Within PBE, TiBiSc2O6 (R32) (at 6 GPa) is found to have a cell parameter a of 5.563 Å, a c lattice constant of 13.72 Å, a ρ_calc of 5.997 g/cm³, a nearest-neighbor distance averaged over all atoms of 1.997 Å, a minimum first-shell distance around Ti of 1.862 Å and a longest Ti bond length in the first coordination shell of 1.862 Å.

orthorhombic nickel germanide (Pnma) (ε_[100] = -1.5%, uniaxial) was studied in PET-OMat-S (machine-learned potential), where its total energy per atom referenced to zero strain equals 0.565 meV per atom and its uniaxial tensile stress (negative in compression) equals -0.883 GPa.

Within rev-vdW-DF2, NbN (Fm-3m) is found to have a volume of 10.8 Å³/atom. As measured, it has a volume of 10.52 Å³/atom (diffraction).

Within LDA, SmO (Fm-3m) is found to have a total magnetic moment per atom of 2.88 μB per atom.

rhombohedral CrFe3 (R-3m) was studied in PET-OMat-S (machine-learned potential) (remark: not the ground state), where its E_f equals 0.15 eV/atom.

cubic iron (Fm-3m) was studied in LDA (remark: doubtful), where its volume equals 9.6 Å³/atom. In experiments on Fe (Fm-3m), the volume is 11.58 Å³/atom (diffraction).

KNa2LiO2 (I4mm) was studied in PBEsol+D4, where its frequency of the lowest Γ-point optical mode (negative values denote imaginary frequencies) equals 50.58 1/cm.

Within PBE, cubic BaCaTiZrO6 (F-43m) is found to have an E_f of -3.16 eV/atom.

Within r²SCAN, orthorhombic CoCu (Cmmm) is found to have a density of states N(E) averaged over approximately EF ± 0.2 eV of 0.637 states/eV per atom, a mean magnitude of the group velocity on the Fermi surface of 4.528 10⁵ m/s, a spin polarization around the Fermi energy of -57.33 % and a largest atomic spin magnetic moment of 1.869 Bohr magnetons.

Within rigid-ion Morse (force field), rhombohedral CuFeZr2O6 (R3) is found to have an elastic stiffness constant C44 of 63.62 GPa, a ν (Hill average) of 0.290, an isotropic aggregate VP of 6.520 km/s, a transverse elastic wave velocity in the polycrystal of 3.547 km/s and a ΘD (elastic) of 524.0 K.

tetragonal Ba2TiSnO6 (P4/mmm) was studied in LDA, where its E_f equals -3.04 eV/atom.

hexagonal WMoSe4 (P-6m2) was studied in rSCAN, where its computed lowest direct band-gap energy E_dir equals 1.339 eV. When WMoSe4 (alloy, P63/mmc) is measured, the smallest direct gap is 1.6 eV (80 K, reflectance).

Within r²SCAN+D3(BJ), tetragonal Cs2Pb2Cl3Br3 (P4mm) is found to have a computed lowest direct band-gap energy E_dir of 2.344 eV. In the lab, CsPbBr1.5Cl1.5 (alloy, Pnma) shows a band gap of 2.72 eV.

Within PBE, cubic barium stannate (Pm-3m) is found to have an arithmetic mean of the Voigt and Reuss shear moduli of 88.84 GPa, an E_Hill of 218.0 GPa, an elastic stiffness constant C11 of 247.9 GPa, an elastic stiffness constant C12 of 75.74 GPa, an elastic stiffness constant C44 of 90.72 GPa and a ν (Hill average) of 0.227. Measurements on BaSnO3 (Pm-3m) find a shear modulus of 99.9 GPa (cubic, ceramic, 298 K, about 95% dense), a Young's modulus of 244 GPa (powder, ultrasonic pulse-echo) and a Poisson's ratio of 0.221 (polycrystal, 95% dense, ultrasonic pulse-echo).

Within PBE, Sr2ZrRuO6 (I4/m) is found to have a cell parameter a of 5.706 Å, a c lattice constant of 8.163 Å, a ρ_calc of 5.792 g/cm³ and a nearest-neighbor distance averaged over all atoms of 2.138 Å.

Within r²SCAN+D3(BJ), SiBr3 (C2/m) is found to have a frequency of the lowest Γ-point optical mode (negative values denote imaginary frequencies) of 21.40 1/cm.

cubic SiGa (F-43m) was studied in PET-OMAD-S (machine-learned potential), where its volume equals 21.7 Å³/atom.

rhombohedral Cd2PI (R3m) was studied in r²SCAN+rVV10, where its CBM effective mass equals 0.10 m₀.

Within PET-OMAD-S (machine-learned potential), orthorhombic Na2PtO2 (Immm) (remark: without LO-TO splitting) is found to have a top zone-centre optical mode of 540 1/cm.

Within GW (G0W0@PBE), hexagonal HCdOF (P63mc) is found to have a computed band-gap energy of 4.23 eV.

orthorhombic TiTaSi2 (Pmm2) was studied in PET-MAD-S 1.6 (machine-learned potential) (remark: without LO-TO splitting), where its top zone-centre optical mode equals 436 1/cm.

Within r²SCAN, hexagonal CuIn2GeO6 (P-6m2) (ε_biax = +2.4% in the (0001) plane) is found to have a density of states N(E) averaged over approximately EF ± 0.2 eV of 0.068 states/eV per atom, a spin polarization around the Fermi energy of -53.70 %, a largest atomic spin magnetic moment of 0.698 Bohr magnetons, a total energy per atom referenced to zero strain of 8.206 meV per atom and a mean biaxial stress (tension positive) of 4.798 GPa.

FeCo2Pt (Pmm2) was studied in PBEsol, where its volume equals 11.9 Å³/atom.

orthorhombic SnSi3O8 (Cmmm) (ε_[100] = -1.2%, uniaxial) was studied in rigid-ion Morse (force field), where its volume equals 9.1 Å³/atom.

In2GaNAs2 (P3m1) was studied in PBE, where its E_f equals 0.15 eV/atom.

ScPb2BiO6 (Fm-3m) was studied in AM05, where its CBM effective mass equals 0.43 m₀.

Within PBEsol, tetragonal tin (I4/mmm) (remark: doubtful) is found to have an elastic stiffness constant C44 of 18.59 GPa, a ν (Hill average) of 0.301, an empirically estimated Vickers hardness of 2.656 GPa, an isotropic aggregate VP of 3.402 km/s, a transverse elastic wave velocity in the polycrystal of 1.816 km/s and a ΘD (elastic) of 181.3 K. In experiments on Sn (I41/amd), the Vickers hardness is 7.2 kgf/mm², or 0.0706 GPa (polycrystal, 99.8% Sn, cast), the transverse speed of sound is 1670 m/s (298 K, rolled) and the Debye temperature is 200 K (calorimetric, limit T to 0 K). In experiments on Sn (phase not stated), the longitudinal speed of sound is 3.32 km/s (plate (bulk) velocity). In experiments on Sn (tetragonal, I41/amd), the Poisson's ratio is 0.33 (298 K).

Within PBE0@PBE, rhombohedral potassium niobate (R3m) (under an applied pressure of 2 GPa) is found to have a computed band-gap energy of 4.62 eV.

Cd2Hg2ZnTe5 (R3m) (+1.5% biaxial strain in the (0001) plane, other dimensions held) was studied in PBEsol, where its computed band-gap energy equals 0.00 eV.

Within PBEsol, AlB2-type scandium diboride (ε_[1-100] = -1%, uniaxial) (remark: without LO-TO splitting) is found to have a top zone-centre optical mode of 805 1/cm.

Within PBEsol, tetragonal NbMnN (I41md) is found to have a volume of 11.4 Å³/atom.

Within r²SCAN, hcp palladium is found to have a bulk modulus K of 184 GPa. When Pd (fcc, Fm-3m) is measured, the bulk modulus is 180 GPa.